DFT results

1. orthorhombic LaLuSe3 (No. 62): DFT (r2SCAN) computed lowest direct bandgap 2.212 eV
2. tetragonal PbTiO3 (P4mm), +2% uniaxial strain along [100], other dimensions held: evGW0@r²SCAN computed lowest direct bandgap 4.066 eV
3. rock-salt CsF, +0.8% strain applied along the [001] axis: DFT-PBEsol computed lowest direct bandgap 5.620 eV
4. trigonal ordered Ge0.25Si0.75 (No. 156), external pressure of 8 GPa: DFT (r2SCAN) computed lowest direct bandgap 1.239 eV
5. GeZr2S3Se3 (P3m1), +1.5% biaxial strain in the (10-10) plane: HISS computed lowest direct bandgap 1.656 eV
6. rhombohedral ordered AlAs0.2Sb0.8 (No. 160): DD-r²SCANH+SOC computed lowest direct bandgap 1.083 eV
7. monoclinic CaGa2O4 (No. 11): DFT (r2SCAN) computed lowest direct bandgap 4.175 eV
8. CaGa2SiN4 (I-42m): r²SCAN+D3(BJ) computed lowest direct bandgap 2.684 eV
9. triclinic RbHgBiBr3Cl3 (No. 1): hybrid DFT (HSE06) computed lowest direct bandgap 3.935 eV
10. InAlPAs (P2221): DFT-PBEsol computed lowest direct bandgap 1.083 eV
11. cubic ZrAuAl (No. 216), +1% isotropic strain within the (001) plane: WC computed lowest direct bandgap 0.394 eV
12. orthorhombic BaSrBeAs2 (No. 36): hybrid DFT (HSE06) computed lowest direct bandgap 0.947 eV
13. SrCaZr2O6 (Imm2), on the lattice of SrCaTi2O6: HSE03+SOC computed lowest direct bandgap 5.383 eV
14. monoclinic NaHClBr (No. 8), -0.75% isotropic strain within the (100) plane: hybrid DFT (HSE06) computed lowest direct bandgap 5.741 eV
15. In2BaCl2Br2 (C2/m), on the lattice of In2PbCl2Br2: hybrid DFT (HSE06) computed lowest direct bandgap 3.288 eV
16. α-quartz SiO2 (P3221), +4.5% shear strain between [1-100] and [0001]: hybrid DFT (HSE06) computed lowest direct bandgap 7.946 eV, energy relative to the unstrained structure 4.733 meV per atom, τ 2.662 GPa; vs experiment: unstrained SiO2 (P42/mnm): optical gap 8.75 eV (single crystal, 290 K, optical absorption threshold)
17. Ga3AlP4 (R3m): hybrid DFT (HSE06) computed lowest direct bandgap 2.700 eV
18. MgCuP (P4/nmm): DFT (LDA) (remark: doubtful: the gap is so narrow that the bands may be crossed or inverted) computed lowest direct bandgap 0.262 eV
19. triclinic AuGaSe2 (No. 1): sX-LDA computed lowest direct bandgap 1.456 eV
20. tetragonal Ba2BeN2 (No. 139), +1.5% [100] uniaxial strain, lateral dimensions fixed: GW (G₀W₀@PBE) computed lowest direct bandgap 1.696 eV
21. SrLaNS (R3m), on the lattice of CaLaNS: hybrid DFT (HSE06) computed lowest direct bandgap 2.469 eV
22. trigonal Pb2ZnSSe2 (No. 156): DFT (r2SCAN) computed lowest direct bandgap 1.384 eV
23. rhombohedral AlTe (No. 166): evGW0@r²SCAN computed lowest direct bandgap 2.752 eV
24. RuPtO4 (Cmmm), +2.4% biaxial strain in the (001) plane, other dimensions held: HISS (remark: doubtful: the run may have ended in a false, metastable or unconverged electronic or spin state) computed lowest direct bandgap 0.904 eV